Simulation summary

With GGA-PBEsol, we obtain for AgIrAu10 [P-1] a cell volume per atom of 16.7 Å3/atom.

Calculations on Sr5Nb4O15 [P-3m1] with GGA-PBEsol yield a cell volume per atom of 13.1 Å3/atom. Measurements on Sr5Nb4O15 (P-3c1) find a volume of 13.30 Å³/atom (293 K, diffraction).

With SOGGA11, we obtain for BeZn3S4 [Fmm2] a cell volume per atom of 18.5 Å3/atom.

With GGA-PBEsol, we obtain for Pb4Sn4S4Te3Se [Cm] a cell volume per atom of 27.5 Å3/atom.

Calculations on Sr3PbO5 [P-43m] with r²SCAN yield a cell volume per atom of 18.7 Å3/atom.

With r²SCAN, we obtain for TaV4Si [Cmmm] a cell volume per atom of 14.0 Å3/atom.

With PET-OMat-S (machine-learned potential), we obtain for Nb4CoNi7 [P-3m1] a cell volume per atom of 13.0 Å3/atom.

With MACE-MPA-0 (machine-learned potential), we obtain for Ba2SrZr2PbO9 [P-3m1] a cell volume per atom of 15.5 Å3/atom.

Calculations on Ca2Mg6Y [P6/mmm] with PET-OMat-S (machine-learned potential) yield a cell volume per atom of 27.8 Å3/atom.

Calculations on ordered ScZr1.5Ti1.5P2 [Pmm2] with r²SCAN yield a cell volume per atom of 17.1 Å3/atom.

With GGA-PBEsol, we obtain for Sn2BO3Br [P321] a cell volume per atom of 18.9 Å3/atom.

Calculations on KMg2Zn2Bi3 [R-3m] with r²SCAN yield a cell volume per atom of 30.2 Å3/atom.